crystal  space group  case  functional  remark  result  measured
SnIn2Ag  Cm  -  LDA  doubtful  electronic DOS in a window of about ±0.2 eV centered on the Fermi energy 0.424 states/eV per atom  -
BeHg2SSe2  P3m1  -  PBEsol  -  lowest zone-center optical phonon frequency (negative if imaginary) 10.65 cm⁻¹  -
LiCd2InTe4  I-42m  -  PBEsol  -  second-order elastic constant C33 43.99 GPa; second-order elastic constant C44 16.95 GPa; Poisson's ratio from the Hill-averaged bulk and shear moduli 0.334; aggregate compressional wave velocity V_P 3.013 km s⁻¹; shear sound speed (polycrystalline) 1.505 km s⁻¹; Debye temperature (elastic) 156.3 K  -
BaSiTe3  P-1  -  r2SCAN+D4  -  atomic volume 36 Å³ per atom  -
Sc2SbAsO6  R3m  +1.6% biaxial strain in the (10-10) plane  PBEsol  -  lowest zone-center optical phonon frequency (negative if imaginary) 60.34 cm⁻¹  -
Mo4WC5  P-6m2  -  optB86b-vdW  -  electronic DOS in a window of about ±0.2 eV centered on the Fermi energy 0.207 states/eV per atom  -
TaAg7O6  R3  -  HSE06  -  calculated VBM–CBM gap 1.5 eV  -
Cd4SnGeO8  C2/m  +1.5% biaxial strain in the (010) plane, other dimensions held  HSE06  -  average nearest-neighbor distance 2.037 angstrom; minimum first-shell coordination distance d_min of Ge 1.867 angstrom; d_max from Ge to its first coordination shell 2.022 angstrom  -
Pb5CdSe6  C2/m  -  HISS+SOC  -  calculated VBM–CBM gap 0.8 eV  -
NbBiBa2O6  C2/m  +1.6% uniaxial strain along [001]  r²SCAN  without LO-TO splitting  highest Γ-point phonon frequency 744 cm⁻¹  -
L12 Pd3Ti  -  -  LDA  -  atomic volume 14 Å³ per atom  volume 13.94 Å³/atom (diffraction)
Mo4S5Se3  Cm  -  r2SCAN+D3(BJ)-ATM  -  atomic volume 19 Å³ per atom  -
YFe2GeSi  I4mm  +1.5% biaxial strain in the (001) plane  PBEsol  -  net magnetic moment μ 0.0 μB per atom  -
Ni9FeV2  Immm  -  r²SCAN  -  electronic DOS in a window of about ±0.4 eV centered on the Fermi energy 0.868 states/eV per atom; spin polarisation in the vicinity of the Fermi level -22.66 %; max. Γ phonon freq. (computed cell) 275.9 cm⁻¹; maximum spin magnetic moment on a single atom 3.235 Bohr magnetons; ΔH_mix relative to VNi3 (I4/mmm) and FeNi3 (I4/mmm) 25.57 meV/atom  -
chalcopyrite cadmium germanium diarsenide  -  +3% uniaxial strain along [110], other dimensions held  r²SCAN  -  lowest zone-center optical phonon frequency (negative if imaginary) 48.61 cm⁻¹  -
TiScMg  P3m1  on the lattice of MgScZr  revTPSS  -  electronic DOS in a window of about ±0.2 eV centered on the Fermi energy 1.166 states/eV per atom; ⟨v_F⟩ 1.441 10⁵ m/s  -
NbTiSi4  Amm2  -  PBEsol  -  electronic DOS in a window of about ±0.2 eV centered on the Fermi energy 0.425 states/eV per atom; Hill-averaged shear modulus G_H 101.9 GPa; aggregate Young's modulus Y (VRH) 250.6 GPa; orientationally averaged unscreened plasma frequency 3.912 eV; ρ × λ (directional average) 15.11 10⁻¹⁶ Ω m²; Poisson's ratio from the Hill-averaged bulk and shear moduli 0.230  -
TiCu3LiSe4  P-43m  -  r2SCAN+SOC  -  enthalpy of formation -0.8 eV per atom  -
cubic scandium(III) nitride  -  -  HSE06  without LO-TO splitting  highest Γ-point phonon frequency 311 cm⁻¹  ScN (Fm-3m): highest zone-centre phonon 340.7 cm⁻¹ (film, spectroscopic ellipsometry)
Zr2S3Te  P3m1  -  BEEF-vdW  -  calculated VBM–CBM gap 0.0 eV  -
B2Al3P2As3  R3m  -  HSE06  -  calculated lowest direct bandgap 1.291 eV  -
coesite (silicon(IV) oxide)  -  +1% biaxial strain in the (010) plane  non-SCC DFTB (tight binding)  -  E_strain 1.684 meV/atom; avg. in-plane stress (+ = tension) 2.453 GPa  -
PtMo  P4/mmm  -  HSE06  -  enthalpy of formation -0.3 eV per atom  -
CsTlI2  R3m  -  PBEsol  -  max. Γ phonon freq. (computed cell) 69.86 cm⁻¹  -